DFT results

Crystal & Symmetry & System & Functional & Bulk elastic modulus [GPa] & measured \\
\hline
zinc-blende gallium antimonide & F-43m, no. 216 & - & PBE+rVV10L & 47 & bulk modulus = 56.43 GPa \\
β-gallium selenide & - & - & PBE+D3(BJ) & 31 & GaSe (P-6m2): bulk modulus = 28.6 GPa (the Reuss average, which is a lower bound, from measured elastic constants) \\
PbGeSi4N8 & R3m & - & PET-OMAD-S (machine-learned potential) & 241 & - \\
Zn2GeSiN4 & Pc & - & PET-OMat-S (machine-learned potential) & 174 & - \\
Ga3ScO6 & R3 & on the lattice of Ga3AlO6 & r²SCAN & 304 & - \\
IrPtSi2 & Pmc21 & - & PET-OMat-S (machine-learned potential) & 196 & - \\
TiSe2 & P-3m1 & on the lattice of HfSe2 & LDA & 19 & - \\
Na₃Cl₂Br & P-6m2, no. 187 & - & GGA-PBEsol & 24 & - \\
MnFeNi₂ & Pmmm, no. 47 & - & PET-OMat-S (machine-learned potential) & 127 & - \\
MgSnCSe & R3m & - & LDA & 52 & - \\
CsCl-type ScAg & - & - & GGA-PBE & 81 & - \\
ordered Rb₀.₅K₀.₅H & P4/mmm, no. 123 & - & PET-OMAD-S (machine-learned potential) & 14 & - \\